Simulation summary

Q: What does DFT (PBE) give for AlSbO4 [P3121] (-1.5% biaxial strain in the (0001) plane)?
A: The cell parameter a is 5.254 Å, the c lattice constant is 12.09 Å, the volumetric mass density is 3.668 g/cm³, the mean NN distance is 1.791 Å, the d_min(Sb–first shell) is 1.886 Å and the distance from antimony to the furthest atom in its first coordination sphere is 1.895 Å.

Task: estimate the PET-OMat-S (machine-learned potential) result for InGa2P3 [P3m1] (-3% uniaxial strain along [0001]).
Answer: volume per atom 22.3 Å^3/atom

Q: What does HSE06@PBE give for GeSiN2O [Cm] (-1% biaxial strain in the (001) plane)?
A: The theoretical band gap Eg is 5.28 eV.

Task: estimate the DFT-LDA result for TiTaSeTe3 [P3m1].
Answer: D(E) averaged from about 0.2 eV below to about 0.2 eV above EF 0.718 states/eV per atom

Task: estimate the AM05 result for Ba2RuMnBi4 [I-4m2] (+1.5% biaxial strain in the (001) plane) (remark: doubtful).
Answer: theoretical band gap Eg 0.00 eV

Task: estimate the MS2 result for AgCu5Sn2 [Pm].
Answer: D(E) averaged from about 0.2 eV below to about 0.2 eV above EF 0.261 states/eV per atom

Q: What does AM05 give for ordered Cd0.5Zn0.5S [P3m1] (-1.2% biaxial strain in the (0001) plane)?
A: The volume per atom is 21.7 Å^3/atom.

Q: What does PBEsol+D3(BJ) give for a 2D sheet of Bi2S3 (-2% biaxial strain in its plane)?
A: The theoretical band gap Eg is 1.41 eV.

Task: estimate the DFT (r2SCAN) result for Ta2MoLi [Fm-3m].
Answer: ΔEf 0.22 eV atom⁻¹

Task: estimate the DFT-LDA result for WVSe4 [P-6m2] (on the lattice of WVS4).
Answer: D(E) averaged from about 0.2 eV below to about 0.2 eV above EF 0.514 states/eV per atom and maximum local spin moment 0.000 μB

Q: What does SevenNet-0 (machine-learned potential) give for ordered Sc0.875Al0.125N [C2/m] (+2.4% uniaxial strain along [100])?
A: The volume per atom is 11.2 Å^3/atom.

In the lab, unstrained GeO2 (P42/mnm) shows a static permittivity of 14.5 (single crystal, in the basal plane, infrared reflectance).
Task: estimate the DFT (PBE) result for rutile GeO2 (+0.5% biaxial strain in the (001) plane) (remark: doubtful).
Answer: ε(0) 15.8

Experimentally, unstrained SrTiO3 (cubic perovskite, Pm-3m) has a smallest direct gap of 3.75 eV (Γ-Γ).
Q: What does GW (G0W0@PBEsol) give for SrTiO3 [Amm2] (+1% biaxial strain in the (010) plane)?
A: The theoretical smallest direct gap is 4.140 eV.

Task: estimate the optB88-vdW result for TaW2N3 [R32] (on the lattice of TaNb2N3).
Answer: theoretical band gap Eg 0.00 eV

Task: estimate the DFT (r2SCAN) result for PdCo3Ge2Si2 [Pm].
Answer: ΔEf -0.28 eV atom⁻¹

Task: estimate the RPBE result for LaYCr2O6 [R3] (at 5 GPa).
Answer: maximum local spin moment 2.614 μB

Q: What does rSCAN give for ZnSiN2 [P3m1]?
A: The theoretical smallest direct gap is 1.206 eV.

In the lab, ZnSe0.5Te0.5 (alloy, F-43m) shows a band gap of 2.12 eV.
Q: What does hybrid DFT (HSE06) give for Zn2SeTe [P-4m2]?
A: The theoretical smallest direct gap is 1.822 eV.

Q: What does DFT (PBE) give for phenacite-type Ge3N4 (+1.6% uniaxial strain along [0001])?
A: The conduction-band effective mass is 0.23 m_e.

Q: What does SevenNet-l3i5 (machine-learned potential) give for Cu2SiO4 [I41/amd] (+0.8% biaxial strain in the (001) plane)?
A: The volume per atom is 11.0 Å^3/atom.

Q: What does PET-OMat-S (machine-learned potential) give for Ti2Nb3VN6 [Cm]?
A: The lowest ω_opt(Γ) (< 0 if imaginary) is -58.51 cm^-1.

Q: What does revTPSS give for Sr2ZrRuO6 [C2/m] (remark: doubtful: it includes the strain energy of another functional's geometry)?
A: The ΔEf is -2.55 eV atom⁻¹.

Q: What does PET-OMat-S (machine-learned potential) give for InGaAl5As7 [Cm]?
A: The ΔEf is -0.42 eV atom⁻¹.

Q: What does DFT (PBE) give for Si2GeO6 [C222]?
A: The distance from silicon to the furthest atom in its first coordination sphere is 1.627 Å.